DFT results

Within r2SCAN, a (11-20) slab of IGZO [R3m] (film 8.2 angstroms in thickness) is found to have an ionization potential of 6.22 eV.
Measurements on the (110) surface of ZnTe (F-43m) find an ionisation energy of 5.76 eV ((110) face). A (110) slab of sphalerite zinc telluride (film 4.4 angstroms in thickness) was studied in PBEsol, where its ionization potential equals 5.42 eV.
A (001) slab of scandium niobate [I4<sub>1</sub>/a] (film 5.3 angstroms in thickness) was studied in PBE, where its ionization potential equals 7.11 eV.
Within PBE0@PBE, a sheet of Sb2Se2Te [R3m] (2 layers) (remark: doubtful) is found to have an ionization potential of 5.75 eV.